Computed values

Within r2SCAN, MgAgSn (F4̄3m, cubic) is found to have a V/N of 23 Å3/atom. Within r2SCAN, rock-salt MgTe is found to have a V/N of 26 Å3/atom. In the lab, MgTe (P63mc) shows a volume of 32.42 Å³/atom (diffraction). Within r2SCAN, Al₅BN₆ (P31m, trigonal) ([0001] axis strained uniaxially by +1%) is found to have a V/N of 10 Å3/atom. Within LDA, InAlPb₂ (P4/mmm, tetragonal) is found to have a V/N of 26 Å3/atom. Within PBEsol, K₃MgZnBiO₆ (C2, monoclinic) is found to have a V/N of 14 Å3/atom. Within r2SCAN+rVV10, Zr₆Ti₄MgAg (I4/mmm, tetragonal) is found to have a V/N of 20 Å3/atom. Within LDA, KAuC₂ (P4/mmm, tetragonal) is found to have a V/N of 22 Å3/atom. In₄Se₃S (Cm, monoclinic) was studied in r2SCAN+D4, where its V/N equals 29 Å3/atom. Within HSE06, MgBeZnTe3 (Imm2) is found to have a V/N of 28 Å3/atom. chalcopyrite CuGaSe₂ (I4̄2d, tetragonal) (+2.25% biaxial strain parallel to (110)) was studied in LDA, where its V/N equals 22 Å3/atom. Measurements on unstrained CuGaSe2 (I-42d) find a volume of 21.76 Å³/atom (293 K, diffraction). Within LDA, AlInO₂ (I4mm, tetragonal) is found to have a V/N of 15 Å3/atom. Within r2SCAN, HfThCl₈ (I4̄m2, tetragonal) (+1% biaxial strain parallel to (110)) is found to have a V/N of 26 Å3/atom. C4O6 (P21/c) (at 2 GPa) was studied in r2SCAN+D3(BJ), where its V/N equals 10 Å3/atom. Within AM05, ZrTiAg2Cu2In2 (P-4m2) is found to have a V/N of 17 Å3/atom. Within HSE03, RbCeS₂ (R3̄m, rhombohedral) is found to have a V/N of 30 Å3/atom. As measured, RbCeS2 (R-3m) has a volume of 29.77 Å³/atom (293 K, diffraction). Within HSE06, body-centered cubic Ta is found to have a V/N of 18 Å3/atom. As measured, it has a volume of 18.01 Å³/atom (diffraction). Within PBEsol+D3, wurtzite InP ([11̄00] axis strained uniaxially by +1%) is found to have a V/N of 26 Å3/atom. Measurements on unstrained InP (F-43m) find a volume of 25.27 Å³/atom (diffraction). CrNi₂Ag (P4/mmm, tetragonal) (at a pressure of 2.5 GPa) was studied in HSE06, where its V/N equals 12 Å3/atom. TiZrV₂N₄ (P3m1, trigonal) was studied in BEEF-vdW, where its V/N equals 12 Å3/atom. PbBi2SnO6 (R3) was studied in LDA, where its V/N equals 15 Å3/atom. Within rev-vdW-DF2, 1T-PtS₂ (at a pressure of 6 GPa) is found to have a V/N of 16 Å3/atom. In experiments on PtS2 (P-3m1) at ambient pressure, the volume is 18.26 Å³/atom (diffraction). Within r2SCAN, SrGaSi (P6̄m2, hexagonal) is found to have a V/N of 24 Å3/atom. LaAgMo₂O₈ (I4̄, tetragonal) (at a pressure of 10 GPa) was studied in PBEsol, where its V/N equals 12 Å3/atom. Within HSE06, SrAg₅ (F4̄3m, cubic) is found to have a V/N of 22 Å3/atom. In the lab, SrAg5 (P6/mmm) shows a volume of 21.47 Å³/atom (diffraction). Within PET-OMat-S (machine-learned potential), GaBr₂I (P6₃/mmc, hexagonal) (-0.5% biaxial strain parallel to (112̄0)) is found to have a V/N of 43 Å3/atom. TaO (R3̄m, rhombohedral) (at a pressure of 16 GPa) was studied in LDA, where its V/N equals 10 Å3/atom. In experiments on TaO (Fm-3m) at ambient pressure, the volume is 10.81 Å³/atom (diffraction). Ge₆SiC (Pm, monoclinic) was studied in PBEsol, where its V/N equals 19 Å3/atom. Within HSE06, K₂BaTa₂O₇ (I4/mmm, tetragonal) (at a pressure of 8 GPa) is found to have a V/N of 14 Å3/atom. Within B3LYP+SOC, CdO (R3m, rhombohedral) is found to have a V/N of 17 Å3/atom. Measurements on CdO (Fm-3m) find a volume of 12.95 Å³/atom (diffraction). Ag2Cu3In (P-62m) was studied in r2SCAN, where its V/N equals 15 Å3/atom. TaWSi₂As₂ (P4mm, tetragonal) was studied in r2SCAN, where its V/N equals 16 Å3/atom. Sc3GaSe4Te2 (C2) was studied in BEEF-vdW, where its V/N equals 28 Å3/atom.